Computed values

| Formula | Space group | System | lab value | Theory | Remark | Result |
|---|---|---|---|---|---|---|
| FeAl$_2$B$_6$ | C2/m, no. 12 | - | - | PW91 | - | calculated energy band gap 0.00 eV |
| 4H-copper | P6$_3$/mmc, no. 194 | - | - | LDA | - | electronic density of states near the Fermi level (within about 0.2 eV) 0.307 states/eV per atom; mean Fermi speed 9.805 10⁵ m/s |
| PbSi5N8 | R-3m | on the lattice of GeSi5N8 | - | PET-OMat-S (machine-learned potential) | - | bulk elastic modulus 354 GPa |
| mercurous bromide | I4/mmm, no. 139 | - | - | LDA | - | calculated energy band gap 1.71 eV |
| low cristobalite (silica) | - | -2% uniaxial strain along [001] | unstrained SiO2 (P42/mnm): optical gap = 8.75 eV (single crystal, 290 K, optical absorption threshold) | PBEsol | - | calculated smallest direct gap 5.556 eV |
| tin disulfide | - | nanosheet, on the lattice of WS2 | - | HSE06 | doubtful: this k-mesh is coarse for a metal | work function φ 5.31 eV |
| MnRuNiGe | F-43m, no. 216 | - | - | MACE-MPA-0 (machine-learned potential) | - | polycrystalline shear modulus in the Voigt-Reuss-Hill approximation 42.91 GPa; Hill Young's modulus E$_H$ 120.2 GPa; second-order elastic constant C$_{11}$ 224.0 GPa; second-order elastic constant C$_{12}$ 192.2 GPa; second-order elastic constant C$_{44}$ 81.32 GPa; ν$_{VRH}$ 0.401 |
| Cd$_5$MgS$_5$Se | P3m1, no. 156 | at 0.5 GPa | - | PBEsol0 | - | calculated smallest direct gap 2.452 eV |
| Ge$_2$SiN$_4$ | Cc, no. 9 | +2.4% biaxial strain in the (001) plane, other dimensions held | - | PBEsol | - | E(ε) − E(0) 19.24 meV/atom; direction-averaged in-plane stress σ$_{ip}$ (positive for tension) 11.61 GPa |
| CdMg2ZnS3Se | Cm | +2.4% biaxial strain in the (001) plane | - | r2SCAN | - | volume per atom 23.6 Å3/atom |
| hcp yttrium | - | - | - | PET-OMat-S (machine-learned potential) | - | softest optical mode frequency at q = 0 (negative if unstable) 76.59 cm⁻¹ |
| AlTiGeN | P-6m2, no. 187 | -1% biaxial strain in the (0001) plane | - | rev-vdW-DF2 | - | a 3.038 Å; lattice parameter c 16.23 Å; mass density 4.135 g/cm³; ⟨d$_{NN}$⟩ 2.370 Å; minimum first-shell coordination distance d$_{min}$ of Al 2.793 Å; longest Al–X distance (X = first-shell neighbor) 3.038 Å |
| MgCd2ZnO4 | P3m1 | - | - | HSEsol | - | calculated energy band gap 1.40 eV |
| Mo$_5$Ag | P2/m, no. 10 | -2% uniaxial strain along [001] | - | EAM (force field) | - | volume per atom 16.0 Å3/atom |
| 4H-Ge | P63/mmc | +1.12% shear strain between [1-100] and [0001] | - | PET-OMat-S (machine-learned potential) | - | E(ε) − E(0) 0.317 meV/atom; shear stress τ 0.388 GPa |
| rock-salt zirconium nitride | Fm-3m, no. 225 | - | volume = 11.99 Å³/atom (diffraction) | PBE | - | volume per atom 12.3 Å3/atom |
| LaBN$_2$ | P-1, no. 2 | +3% biaxial strain in the (010) plane, other dimensions held | - | PBEsol | - | calculated smallest direct gap 2.305 eV |
| Ag$_6$NAs | P-6m2, no. 187 | - | - | PBEsol | - | electronic density of states near the Fermi level (within about 0.2 eV) 0.406 states/eV per atom |
| Heusler MnCu$_2$In | - | - | saturation moment per atom = 1 μB | PW91 | - | net spin moment 0.93 μB per atom |
| PbSi$_2$Ge$_3$ | C222, no. 21 | +3% biaxial strain in the (010) plane | - | PET-OMAD-S (machine-learned potential) | - | volume per atom 24.8 Å3/atom |
| Ca2MgMoO6 | I4/m | - | - | HSE06@PBE | - | calculated smallest direct gap 4.177 eV |
| PtNiGeSi | Pmn2$_1$, no. 31 | +3% uniaxial strain along [010] | - | PBEsol | - | longest Ni–X distance (X = first-shell neighbor) 3.129 Å; average transverse strain -1.177 % |
| lanthanum hexaboride | Pm-3m, no. 221 | - | - | revTPSS | - | calculated energy band gap 0.00 eV |
| La$_4$Y$_2$O$_9$ | R3, no. 146 | - | - | PBEsol | - | directionally averaged hole effective mass (harmonic mean) 2.461 m_0; polycrystalline shear modulus in the Voigt-Reuss-Hill approximation 39.59 GPa; Hill Young's modulus E$_H$ 107.7 GPa; second-order elastic constant C$_{11}$ 220.4 GPa; second-order elastic constant C$_{12}$ 138.4 GPa |